Computed values

CoPd3Ni4 (I4/mmm), (100) surface, 9.2 Å film; SOGGA; electronic density of states near the Fermi level (within about 0.2 eV): 1.495 states/eV per atom; spin polarization near the Fermi level: -74.01 %; maximum site-projected spin moment: 2.037 Bohr magnetons
tetragonal perovskite SrNbO3 (I4/mcm), V_Sr× center, 40-atom supercell, referenced to the pure elements; PBEsol; formation energy: 2.11 eV
LaPdZnGe2 (I-4m2), neutral La-on-Pd antisite, 25-atom cell, from the pure elements; rev-vdW-DF2 (remark: doubtful: it includes the strain energy of another functional's geometry); formation energy: 3.14 eV
RhAu7 (Fm-3m), Ag_Au center (next to 12 Au), substituted fraction x = 1/28; optB88-vdW; electronic density of states near the Fermi level (within about 0.4 eV): 0.600 states/eV per atom
Ir4Pt4CuNi5 (P-1); r2SCAN; electronic density of states near the Fermi level (within about 0.4 eV): 1.061 states/eV per atom; spin polarization near the Fermi level: -23.64 %; maximum site-projected spin moment: 1.022 Bohr magnetons; Ir2Pt2Cu3–Ir2Pt2Ni3 mixing energy (C2/m endmembers as reference): 4.708 meV atom⁻¹
LiBaBi (P6_3/mmc); HSE06; computed VBM–CBM gap: 1.12 eV
Hf2Co2Zn (Immm); mBEEF; electronic density of states near the Fermi level (within about 0.2 eV): 0.816 states/eV per atom
Mg2IrInO6 (R3); optB88-vdW (remark: not the ground state); computed largest Eg near the Fermi energy: 1.817 eV; computed energy separation between the highest filled and lowest empty states: 0.000 eV
NbAu2Zn3 (P4/mmm); PBEsol (remark: without LO-TO splitting); highest optical phonon frequency at Γ: 217 1/cm
RbSrCl3 (Pnma), (001) surface, 15.2 Å film; HSE06; electron affinity (EA): 1.68 eV
Pt3Pd7 (P-1); r2SCAN; electronic density of states near the Fermi level (within about 0.4 eV): 1.593 states/eV per atom
Mg2CdSe3 (Cc), (010) surface, 12.7 Å film; r2SCAN; surface energy γ: 0.46 J/m²
Ga5Al3P2As6 (Pm), neutral Al vacancy (site 1 of 3), 32-atom cell, from the pure elements; r2SCAN (remark: doubtful); formation energy: 4.25 eV
Ti2CoIr3 (R-3m); MACE-MPA-0 (machine-learned potential); Voigt–Reuss–Hill shear modulus: 81.66 GPa; modulus of elasticity (Hill average): 219.1 GPa; largest normal-mode wavenumber at the simulation cell's Brillouin-zone center: 347.6 1/cm; ν_VRH: 0.342; speed of sound (longitudinal, polycrystalline): 5.002 km/s; transverse elastic wave velocity in the polycrystal: 2.454 km/s
MgNi2Cu3 (R-3m), (0001) surface plane, 6.3 Å slab; r2SCAN+rVV10 (remark: doubtful); electronic density of states near the Fermi level (within about 0.2 eV): 0.577 states/eV per atom
PdTl2F6 (P-3m1); HSE06; a-axis length: 6.004 Å; cell parameter along the c axis: 4.988 Å; crystallographic density Dx: 6.709 g cm⁻³; average nearest-neighbor distance: 2.157 Å; minimum distance between any two atoms: 1.907 Å
GdNi4Si (Cmmm); r2SCAN; compression modulus: 166 GPa
Al; EAM (force field); cell volume per atom: 16.4 Å³ per atom [lab value: volume 16.60 Å³/atom (diffraction)]
ilmenite-type ZnSnO3 (R-3), Mo_Zn center, substituted fraction x = 1/8; r2SCAN0 (remark: doubtful: the moment doesn't fit the electron count, so bands are partly filled on this k-mesh); computed largest Eg near the Fermi energy: 2.126 eV; computed energy separation between the highest filled and lowest empty states: 0.000 eV; net spin magnetisation per cell: 3 Bohr magnetons; maximum site-projected spin moment: 2.019 Bohr magnetons [lab value: undoped ZnSnO3 (R-3): band gap 3.7 eV (powder, optical absorption)]
TaNb2Co9 (R-3m), (0001) surface plane, 18.5 Å slab; r2SCAN (remark: doubtful); workfunction: 4.88 eV
double perovskite MgLa2IrO6, (010) surface plane, 8.4 Å slab; HSE06; electron affinity (EA): 3.85 eV
Mg3AuN (Pm-3m), Se substituting for N, 1 in 8; HSEsol; electronic density of states near the Fermi level (within about 0.4 eV): 0.268 states/eV per atom
YHOSe (P2_1/m), (100) surface plane, 20.6 Å slab; HISS; computed direct gap Eg,dir: 4.027 eV
InGa3Al2P6 (C2); r2SCAN+D3(BJ)-ATM; ΔEf: -0.55 eV per atom